Calculated properties

Formula  Symmetry  Case  Theory  Remark  Result  experiment
Na2ScInCl6  R3  -  HSEsol  -  calculated smallest direct gap 3.644 eV  -
C20H20F6O4PS12  #2  -0.75% uniaxial strain parallel to [010]  r²SCAN+D4  -  volume 11.8 Å³/atom  unstrained C20H20F6O4PS12 (P-1): volume = 12.20 Å³/atom (293 K, diffraction)
Mg4Pt2PdAu  #166  -  SOGGA11  -  volume 16.4 Å³/atom  -
CdZn7S7Se  #156  -  PET-MAD-S 1.6 (machine-learned potential)  without LO-TO splitting  highest zone-center phonon 343 cm-1  -
9R-BaRuO3  R-3m  +1.5% uniaxial strain along [1-100]  SevenNet-l3i5 (machine-learned potential)  -  volume 14.4 Å³/atom  unstrained BaRuO3 (R-3m): volume = 13.78 Å³/atom (diffraction)
C4H6N6O3  #15  under 2 GPa pressure  HSE06+D3  -  calculated band gap 3.50 eV  -
Ni  Pm-3n  -  DFT-r2SCAN  -  density 9.070 g/cm³; mean distance to the nearest neighbour 2.272 Å; lattice constant a 4.413 Å; mean distance from the Ni site to its first shell of neighbours 2.543 Å  Ni (fcc, Fm-3m): density = 8.9 g/cm³ (298 K)
Ni2CuSn  #59  -  DFT-PBEsol  -  volume 12.8 Å³/atom  Ni2CuSn (Fm-3m): volume = 13.05 Å³/atom (diffraction)
ScNiGe  Pnma  -  DFT-PBE  -  formation energy -0.81 eV/atom  -
ScTiNO2  Imma  -  TASK  -  median energy of the optical transitions 4.935 eV  -
WPdSi  #62  -  DFT-HSE06  -  density of states within about 0.4 eV of the Fermi level 0.381 states/eV per atom  -
CoRhPtNi  Pmmm  -  LDA+SOC  -  density of states within about 0.2 eV of the Fermi level 1.593 states/eV per atom; largest spin moment on one atom 1.579 μB; largest orbital moment on one atom, in size 0.094 μB  -
HgTcF6  #12  -  DFT (LDA)  doubtful: the average over energy may be far from the value at the Fermi level itself, and can even change the other way  density of states within about 0.2 eV of the Fermi level 1.513 states/eV per atom  -
CdSnBr6  #148  -  DFT-PBEsol  -  volume 29.0 Å³/atom  -
C2N2Te  Cmce  at 1.5 GPa  r²SCAN+rVV10  -  calculated band gap 3.20 eV  -
CrNi6Al  #123  -  DFT-PBEsol  -  density of states within about 0.2 eV of the Fermi level 0.877 states/eV per atom; spin polarisation near the Fermi level 57.08 %; largest spin moment on one atom 1.310 μB  -
Be3CdHg3S7  #160  -1% uniaxial strain parallel to [0001]  DFT-HSE06  -  calculated smallest direct gap 1.310 eV  -
HfSn4Se10  #164  (0001) biaxial strain, ε = +1.5%  rev-vdW-DF2  -  calculated smallest direct gap 0.645 eV  -
Ga4AlBAs6  #156  -  DFT-PBEsol  without LO-TO splitting  highest zone-center phonon 621 cm-1  -
LiGe2P3  #9  -  PBEsol+D3(BJ)  -  hole mass (harmonic mean over directions) 0.247 m_e  -
silicon(IV) oxide  #182  -3% uniaxial strain parallel to [1-100]  TM  doubtful: the cells may differ in a second way, such as a distortion that only some of them made, so their differences needn't come from the stated change  hole mass (harmonic mean over directions) 1.952 m_e  -
LiVPtHg  #216  fixed LiVPtZn cell  HSE12+SOC  -  calculated band gap 0.77 eV  -
Ir4Bi4TeS3  #146  -  MS-B86bl  -  volume 20.5 Å³/atom  -
zinc carbodiimide  #194  -  DFT-PBEsol  -  bulk modulus 124 GPa  -
NbPtCu4  F-43m  +3.6% biaxial strain in the (001) plane, other dimensions held  DFT-r2SCAN  -  mean distance to the nearest neighbour 2.559 Å; shortest distance from Pt to its first shell of neighbours 2.818 Å; longest distance from Pt to its first shell of neighbours 2.997 Å  -
MnFe  #221  -  DFT-PBEsol  -  density of states within about 0.2 eV of the Fermi level 1.081 states/eV per atom; mean Fermi velocity 3.319 10⁵ m/s; spin polarisation near the Fermi level 45.20 %; largest spin moment on one atom 1.800 μB; energy relative to the CuPt type structure 59.21 meV/atom  -
Cr2TiW2N5  #187  P-6m2-ordered, unlike-pair fraction 0%  PET-OMat-S (machine-learned potential)  -  energy relative to the P3m1 order with 10% unlike pairs 1.519 meV/atom  -
HgO  P63mc  -  DFT (LDA)  doubtful: it includes the strain energy of another functional's geometry  formation energy -0.36 eV/atom  HgO (yellow, Pnma): formation enthalpy = -90.21 kJ/mol (298 K)
CaBrCl  Cmmm  -  DFT-r2SCAN  -  volume 31.0 Å³/atom  -
FeCo5Al4  #123  -  mBEEF  -  formation energy -0.62 eV/atom  -
Zr3TiSe8  P-43m  -  DFT-PBEsol  doubtful: the gap is so narrow that the bands may be inverted  hole mass (harmonic mean over directions) 0.277 m_e  -
Nb4PbC2  #166  fixed Nb4GaC2 cell  HSEsol  -  calculated band gap 0.00 eV  -